DFT results

cubic Cr2Mo (space group Fd-3m), lattice parameters set to TaCr2 values by PBE → theoretical Eg 0.00 eV
zinc-blende copper(II) oxide by rSCAN → volume per atom 11.2 Å³ per atom [measured: CuO (C2/c): volume = 10.13 Å³/atom (diffraction)]
corundum-type vanadium(III) oxide (space group R-3c), +2% axial strain along [1-100] at fixed cross-section by PBE → mean density of states in a window of roughly ±0.2 eV centred on EF 0.977 states/eV per atom, largest local spin magnetic moment μ_spin 1.126 μB, strain energy 3.580 meV atom⁻¹, stress along the uniaxial loading direction (positive for tension) 5.623 GPa [measured: unstrained V2O3 (R-3c): ordered moment = 1.2 μB (for V)]
trigonal ordered Ga0.5Al0.5N (space group P3m1), P3m1-ordered, unlike-pair fraction 33% by LDA → volume per atom 10.9 Å³ per atom
trigonal WTiCN (space group P3m1) by PBEsol → net magnetization 0.15 μ_B/atom
V4FeSiC2 (space group I4/mcm) by PBE → largest local spin magnetic moment μ_spin 1.620 μB
hexagonal ordered Ta0.5Nb0.5C (space group P-6m2), (11-20)-plane biaxial strain: -1.2% by PBE → mean density of states in a window of roughly ±0.2 eV centred on EF 0.822 states/eV per atom, average electron speed at the Fermi level 3.323 10⁵ m/s, strain energy 7.008 meV atom⁻¹, mean in-plane normal stress in the tension-positive convention -8.077 GPa
trigonal PdK2C2 (space group P-3m1) by HSE06@PBE → theoretical Eg 2.33 eV [measured: optical gap = 2.55 eV (at the absorption edge's inflection point, at an unstated temperature, by diffuse reflectance, on a powder)]
InGa2N3 (space group P3m1), +2.4% uniaxial strain along [1-100], other dimensions held by PBEsol → CBM effective mass 0.06 m0
orthorhombic ordered Ta0.8Nb0.2N (space group Amm2), (001) biaxial strain, ε∥ = -3%, ε⊥ = 0 by PBEsol → strain energy 60.56 meV atom⁻¹, mean in-plane normal stress in the tension-positive convention -31.80 GPa
rhombohedral ordered GaP0.8As0.2 (space group R3m) by SevenNet-l3i5 (machine-learned potential) (remark: without LO-TO splitting) → highest optical phonon frequency at Γ 341 cm^-1
cubic SiC7 (space group P-43m) by PBEsol → lowest ω_opt(Γ) (< 0 if imaginary) 521.8 cm^-1